Calculated properties

Zn4TaPN6 (space group Cm) | r²SCAN | E_f -0.60 eV per atom
IrPS (space group P213), +3.6% uniaxial strain along [001], other dimensions held | SevenNet-0 (machine-learned potential) | minimum optical phonon frequency ω_min at the Γ point (imaginary modes negative) 74.71 1/cm
Kr (space group No. 194), at 2 GPa | vdW-DF3-opt1 | V/N 34.3 Å³/atom
In2Ga2P3Bi (space group Cmm2) | HSE | theoretical minimum direct band gap 0.249 eV
ordered In₀.₂₅Al₀.₇₅S (space group No. 186) | PET-MAD-S 1.6+D3(BJ) (machine-learned potential) | minimum optical phonon frequency ω_min at the Γ point (imaginary modes negative) 15.43 1/cm
ordered ZrGe₀.₅Si₀.₅O₄ (space group No. 82) | HSE | theoretical VBM–CBM gap 5.92 eV
MoB₂ (space group No. 194) | GGA-PBEsol | minimum optical phonon frequency ω_min at the Γ point (imaginary modes negative) 119.8 1/cm
ordered Na₂Al₀.₅In₀.₅I₃ (space group No. 12) | GGA-PBEsol (remark: doubtful: it relaxed to a cell whose proportions differ from the given one's by over 8%) | conduction-band effective mass 0.31 m₀
KLuS₂ (space group No. 166) | r²SCAN | theoretical VBM–CBM gap 2.71 eV; vs observed: optical gap = 4.03 eV (at room temperature, by photoluminescence excitation, on Eu-doped single-crystalline platelets)
ordered FrMnBr₀.₅Cl₂.₅ (space group No. 38) | HSE (remark: not the ground state; without LO-TO splitting) | ω_max(Γ) 266 1/cm
ScZrZn₂ (space group No. 225) | r²SCAN | electronic DOS in a window of about ±0.2 eV centered on the Fermi energy 0.839 states/eV per atom | average Fermi velocity 2.680 10⁵ m/s | ħω_p (directional average) 3.276 eV | ρ × λ (directional average) 14.71 10⁻¹⁶ Ω m²
Cu2InBTe2Se2 (space group P1) | HISS | V/N 23.1 Å³/atom
Co₂SnSi₂ (space group No. 164), on the lattice of Co2AlSi2 | rSCAN | electronic DOS in a window of about ±0.2 eV centered on the Fermi energy 0.328 states/eV per atom
Ba₂Ag₃P (space group No. 25) | GGA-PBEsol | polycrystalline longitudinal sound velocity 3.409 km/s | transverse wave speed cT in a polycrystalline solid 1.792 km/s | θD from the mean sound velocity 199.1 K
CrGa₂S₄ (space group No. 164), +0.75% biaxial strain in the (0001) plane | PBEsol+DMFT | largest persistent d-electron local moment in the paramagnet 3.884 Bohr magnetons | largest instantaneous d-electron local moment 4.008 Bohr magnetons
Zr3CuAu2Ga3Sn3 (space group P-1), -1% biaxial strain in the (010) plane | MS-PBEl | electronic DOS in a window of about ±0.4 eV centered on the Fermi energy 0.403 states/eV per atom
K₂BaMoWO₈ (space group No. 160) | optB86b-vdW (remark: doubtful: it includes the strain energy of another functional's geometry) | mixing energy relative to K₂BaMo₂O₈ and K₂BaW₂O₈ in the R-3m structure 0.152 meV per atom
Nb₄CN (space group No. 65) | GGA-PBEsol | minimum optical phonon frequency ω_min at the Γ point (imaginary modes negative) -71.94 1/cm
Ta₂WO₈ (space group No. 8), +2.25% biaxial strain in the (001) plane | r²SCAN | theoretical VBM–CBM gap 1.59 eV
Y₂CuZnAs₂O₂ (space group No. 115) | r²SCAN | V/N 16.8 Å³/atom
BaAl₂O₄ (space group No. 182), -0.75% uniaxial strain along [1-100] | GGA-PBEsol | E(ε) − E(0) 0.280 meV per atom | axial stress under uniaxial loading (tensile positive) -0.813 GPa
Ga₃NPAs (space group No. 44) | PET-OMAD-S (machine-learned potential) | isotropic shear modulus μ (Hill approximation) 47.86 GPa | Hill Young's modulus EH 122.8 GPa | ν (Hill average) 0.283 | HV (empirical estimate) 7.227 GPa | polycrystalline longitudinal sound velocity 5.521 km/s | transverse wave speed cT in a polycrystalline solid 3.037 km/s
ordered LuTa₀.₅Nb₀.₅Se₄ (space group No. 3) | GGA-PBEsol | highest Γ-point phonon frequency of the simulation cell 277.5 1/cm
BaPd (space group No. 166) | r²SCAN | ρ 5.224 g/cc | mean distance to the closest neighbouring atom 2.992 Å | length of lattice vector a 4.613 Å | c-axis length 25.23 Å | mean Pd-site bond distance (CN = 3) 2.663 Å
ZnAlSbS (space group No. 160) | PET-OMat-S (machine-learned potential) | V/N 25.4 Å³/atom
CdBe₄S₂Se₃ (space group No. 44) | PET-MAD-S 1.6 (machine-learned potential) | isotropic shear modulus μ (Hill approximation) 43.88 GPa | Hill Young's modulus EH 110.4 GPa | ν (Hill average) 0.258 | polycrystalline longitudinal sound velocity 5.687 km/s | transverse wave speed cT in a polycrystalline solid 3.247 km/s | θD from the mean sound velocity 410.4 K
Ca2SiTe4 (space group I-42m) | PET-MAD-S 1.6 (machine-learned potential) | E_f -0.95 eV per atom
CMn₂ (space group No. 164) | r2SCAN+SOC | electronic DOS in a window of about ±0.2 eV centered on the Fermi energy 0.609 states/eV per atom | maximum spin magnetic moment on a single atom 2.771 Bohr magnetons | largest orbital moment magnitude on any atom 0.002 Bohr magnetons
ordered Mo₀.₅W₀.₅Si₂ (space group No. 65), on the lattice of MoWGe4 | GGA-PBEsol (remark: without LO-TO splitting) | ω_max(Γ) 363 1/cm
Ba₂Zn₂Al (space group No. 71) | PET-MAD-S 1.6 (machine-learned potential) (remark: without LO-TO splitting) | ω_max(Γ) 272 1/cm
Al₂In₂NAsSb₂ (space group No. 42) | MACE-MPA-0 (machine-learned potential) (remark: doubtful: it relaxed to a cell whose proportions differ from the given one's by over 8%) | E_f -0.18 eV per atom
V₂NSb (space group No. 194), on the lattice of V2NAs | GGA-PBEsol | ab-plane electron-phonon resistivity at 300 K 59.35 μΩ cm | phonon-limited electrical resistivity ρc at 300 K 40.36 μΩ cm | dimensionless electron–phonon coupling λel-ph 1.008 | electron mean free path at 300 K 1.717 nm